Simulation summary

high-temperature hexagonal barium aluminate, under biaxial strain of -1.2% in the (0001) plane by optPBE-vdW => average volume per atom 15 Å3/atom [observed: unstrained BaAl2O4 (P6322): volume = 14.82 Å³/atom (diffraction)]
beta1-potassium hexafluorouranate(IV) by DFT-r2SCAN => average volume per atom 15 Å3/atom [observed: volume = 15.49 Å³/atom (diffraction)]
cubic Cu$_3$SbS$_4$ (P-43m) by DFT-PBEsol => average volume per atom 19 Å3/atom [observed: Cu3SbS4 (I-42m): volume = 19.55 Å³/atom (diffraction)]
Pb4SnSe4Te (R3m) by GFN1-xTB (tight binding) => average volume per atom 26 Å3/atom
W5Te8 (C2/m), -1.5% uniaxial strain along [001] by PET-OMat-S (machine-learned potential) => average volume per atom 24 Å3/atom
triclinic Sn$_4$SiCGe$_4$ (P1), external pressure of 4 GPa by PET-OMat-S+D3(BJ) (machine-learned potential) => average volume per atom 23 Å3/atom
monoclinic Cu$_2$InGaSe$_2$Te$_2$ (C2) by DFT-r2SCAN => average volume per atom 26 Å3/atom
rhombohedral Sn$_3$Zn$_2$SeTe$_4$ (R3m) by PET-OMat-S (machine-learned potential) => average volume per atom 30 Å3/atom